InGa2NAs2 (Cm, #8)
functional: DFT (r2SCAN)
average volume per atom: 20 Å3/atom

VWS2Te2 (P3m1, #156)
functional: BEEF-vdW
average volume per atom: 23 Å3/atom

La2Ga2Te3Se (Pm, #6)
functional: PET-OMat-S (machine-learned potential)
average volume per atom: 29 Å3/atom

SrLi2PtPb (I4mm, #107)
functional: r2SCAN+SOC
average volume per atom: 23 Å3/atom

D022 TaAl3 (I4/mmm), -0.5% biaxial strain in the (100) plane
functional: EAM (force field)
average volume per atom: 17 Å3/atom
measured: unstrained TaAl3 (I4/mmm): volume 15.75 Å³/atom (293 K, diffraction)

PtPd (P-6m2, #187)
functional: EAM (force field)
average volume per atom: 15 Å3/atom

In6AlSb7 (I-4m2, #119)
functional: DFT (r2SCAN)
average volume per atom: 34 Å3/atom

LaPt2Ag2 (Fmmm, #69)
functional: r2SCAN+D3(BJ)
average volume per atom: 20 Å3/atom

AgGaSeTe (I2_12_12_1, #24)
functional: SevenNet-l3i5 (machine-learned potential)
average volume per atom: 29 Å3/atom

SrK2O2 (C2/m, #12)
functional: vdW-DF-C09
remark: doubtful: it relaxed to a cell whose proportions differ from the given one's by over 8%
average volume per atom: 21 Å3/atom

Rb2YScSe4 (P2/m, #10)
functional: PET-OMAD-S (machine-learned potential)
average volume per atom: 28 Å3/atom

ScAl2N3 (P3m1, #156)
functional: DFT (r2SCAN)
average volume per atom: 12 Å3/atom

ordered Ga0.5Al0.5As (P3m1, #156)
functional: SCAN
average volume per atom: 23 Å3/atom

cubic HgF2
functional: rev-vdW-DF2
average volume per atom: 15 Å3/atom
measured: volume 14.17 Å³/atom (diffraction)

PbMoF6 (R-3, #148)
functional: DFT (r2SCAN)
remark: doubtful: the cell isn't fully relaxed
average volume per atom: 17 Å3/atom

LaPdAu2 (R3m, #160)
functional: optB88-vdW
average volume per atom: 22 Å3/atom

Sr2ZrTiO6 (C2/m), +0.8% biaxial strain in the (001) plane
functional: MACE-MPA-0+D3(BJ) (machine-learned potential)
average volume per atom: 13 Å3/atom

VWP2 (Pmc2_1, #26)
functional: DFT (LDA)
average volume per atom: 13 Å3/atom

V2RhC (R-3m, #166)
functional: DFT (r2SCAN)
average volume per atom: 11 Å3/atom

InAl3As2Sb2 (R3m, #160)
functional: DFT (LDA)
average volume per atom: 27 Å3/atom

Bi4Sb2Se3 (P-3m1, #164)
functional: DFT (LDA)
average volume per atom: 29 Å3/atom

corundum V2O3, (10-10) biaxial strain, ε = -3%
functional: hybrid DFT (HSE06)
remark: doubtful
average volume per atom: 10 Å3/atom
measured: unstrained V2O3 (R-3c): volume 9.88 Å³/atom (diffraction)

TiNb5Fe4Pd2 (I4/mmm, #139)
functional: DFT-PBEsol
average volume per atom: 14 Å3/atom

WNi6In (P4/mmm, #123)
functional: DFT-PBEsol
average volume per atom: 12 Å3/atom